| formula | symmetry | system | functional | remark | result | expt. |
|---|---|---|---|---|---|---|
| Cd8S3Se5 | C2/m | - | DFT-r2SCAN | - | calculated energy gap 0.16 eV | - |
| GeBiGaSe₄ | - | two-dimensional (2D) nanosheet | DFT-r2SCAN | - | E_vac − E_VBM 5.55 eV | - |
| MgCd2Zn3O6 | Cm | +3.6% biaxial strain in the (100) plane | mBJ | - | orientationally averaged effective hole mass (harmonic average) 1.329 m0 | - |
| Pd₃Zn₃SnGe | Pm | (001) in-plane biaxial strain of +3.6% | DFT-PBEsol | - | D(E) averaged from about 0.2 eV below to about 0.2 eV above EF 0.325 states/eV per atom; strain-induced change in total energy 15.21 meV per atom; mean biaxial stress (tension positive) 4.584 GPa | - |
| Be2C | Fm-3m | +1.6% biaxial strain in the (110) plane | DFT-PBEsol | without LO-TO splitting | highest-frequency Γ mode without LO–TO splitting 700 1/cm | - |
| GaVC₂ | P3m1 | [0001] axis strained uniaxially by +4.5% | DFT-PBEsol | - | strain averaged over the two transverse directions -0.961 % | - |
| Hf₂SeSCl₄ | P4/mmm | - | DFT (LDA) | - | calculated minimum direct band gap 0.764 eV | - |
| V₃Hf₂Ta₃C₈ | Pm | under biaxial strain of +3% in the (100) plane, other dimensions fixed | DFT-PBEsol | - | D(E) averaged from about 0.4 eV below to about 0.4 eV above EF 0.492 states/eV per atom; strain-induced change in total energy 41.37 meV per atom; mean biaxial stress (tension positive) 19.09 GPa | - |
| In₃BAs₄ | Pm | - | DFT-PBE | - | calculated energy gap 0.00 eV | - |
| TaVSe₅ | I4mm | under 6 GPa pressure | DFT-PBE | - | density 5.899 g/cm3; ⟨dNN⟩ 2.325 angstrom; minimum first-shell distance around Se 2.205 angstrom; d_max from Se to its first coordination shell 2.491 angstrom; volume change -33.43 % | - |
| In₂BSbAs₂ | Imm2 | - | DFT-PBEsol | - | θD^el 283.8 K | - |
| InTaS₂Se₂ | Pm | (100) in-plane biaxial strain of -0.5% | PBE+D3(BJ) | - | d_max from Ta to its first coordination shell 2.688 angstrom; out-of-plane strain normal to (100) 0.174 % | - |
| ordered CdSe₀.₅Te₀.₅ | R-3m | - | DFT-PBE | - | ΔHf -0.38 eV per atom | - |
| hexagonal diamond elemental silicon | P6₃/mmc | (0001) in-plane biaxial strain of +1.5% | GW (G0W0@LDA) | - | calculated minimum direct band gap 1.333 eV | unstrained Si (phase not stated): smallest direct gap 3.4 eV (4.2 K, at Γ point) |
| ZnSnBr6 | - | sheet, +2% biaxial strain in its plane | PW91 | - | E_vac − E_VBM 7.31 eV | - |
| Mn₂Fe₂Co | Cm | (001) in-plane biaxial strain of +2.4% | MEAM (force field) | - | volume 12.0 Å³/atom | - |
| ordered W₀.₄Mo₀.₆ | R-3m | under 2.5 GPa pressure | DFT-PBEsol | - | D(E) averaged from about 0.2 eV below to about 0.2 eV above EF 0.774 states/eV per atom | - |
| RhCo | R-3m | - | vdW-DF-cx | doubtful: it includes the strain energy of another functional's geometry | ΔHf 0.10 eV per atom | - |
| Sb₂Se₃ (antimony(III) selenide) | - | two-dimensional (2D) nanosheet | DFT-HSE06 | - | calculated minimum direct band gap 1.185 eV | - |
| ordered Ba₀.₅Sr₀.₅ZrO₃ | Amm2 | - | DFT-r2SCAN | - | calculated energy gap 3.91 eV | - |
| Sr₂TiMnO₆ | P4/mmm | - | DFT (LDA) | not the ground state | volume 11.0 Å³/atom | - |
| L11 CoPt | R-3m | - | DFT-PBEsol | - | volume 13.1 Å³/atom | CoPt (P4/mmm): volume 13.34 Å³/atom (diffraction) |
| NbSi₇C₈ | P3m1 | - | DFT-PBEsol | - | volume 10.8 Å³/atom | - |
| Cs₂HF | R-3m | [0001] axis strained uniaxially by -1.2% | DFT-PBE | - | unit cell dimension a 4.435 angstrom; c lattice constant 21.51 angstrom; density 3.886 g/cm3; ⟨dNN⟩ 3.104 angstrom; minimum first-shell distance around F 3.082 angstrom; d_max from F to its first coordination shell 3.082 angstrom | - |
| DyCo₄B | P6/mmm | - | DFT-PBE | - | volume 12.3 Å³/atom | - |
| Ge2SSe | - | sheet | DFT-PBEsol | - | lowest zone-centre optic mode frequency (negative when imaginary) 76.04 1/cm | - |
| BiFeO₃ (bismuth iron oxide) | R3c | NM calculation | DFT-PBEsol | - | calculated energy gap 0.00 eV | - |
| MgH₂MoO₅ | P-1 | - | PBE0@PBE | - | calculated minimum direct band gap 6.693 eV | - |
| Y₃CdAlS₇ | P6₃ | - | PET-MAD-S 1.6 (machine-learned potential) | - | isotropic shear modulus μ (Hill approximation) 34.40 GPa; polycrystalline Young's modulus (Hill) 86.13 GPa; C11 97.69 GPa; C12 29.93 GPa; C13 40.49 GPa; C33 105.6 GPa | - |
| Mg3Zn5O8 | Pm | - | DFT-PBE | - | mean bond length between the Mg site and its 4 nearest neighbours 1.987 angstrom | - |
| rock-salt GaN | Fm-3m | -1.5% biaxial strain in the (001) plane | DFT (LDA) | - | strain-induced change in total energy 5.465 meV per atom; mean biaxial stress (tension positive) -6.558 GPa | - |
| HfNbNO₃ | P2₁ | (001) in-plane biaxial strain of -1.5% | DFT (LDA) | - | calculated minimum direct band gap 2.576 eV | - |